DFT results

CuSiO3 (Pmma) by rev-vdW-DF2 (remark: not the ground state) => volume 11.6 Å³ per atom [experiment: CuSiO3 (R-3): volume 15.50 Å³/atom (diffraction)]